Relaxed structures from a DFT study of InSb (F-43m) with Cd on 6.25% of the In sites (9.0×10²⁰ cm⁻³); periodic array of neutral dopants, at the undoped r2SCAN+rVV10 lattice

They can include metastable forms, forms that only their symmetry keeps from distorting, and reference structures, such as a clean host or a free molecule. Many lattices were held, and may come from another functional.

A doped cell (CdIn15Sb16), relaxed in r2SCAN on the undoped crystal's lattice:
{"group": "I-43m", "cell": {"a": 13.041}, "sites": [["Cd", "2a", 0, 0, 0], ["In", "6b", 0, 0, 0.5], ["In", "24g", 0.0024, 0.2496, 0.2496], ["Sb", "8c", 0.1236, 0.1236, 0.1236], ["Sb", "24g", 0.1245, 0.1245, 0.6262]]}
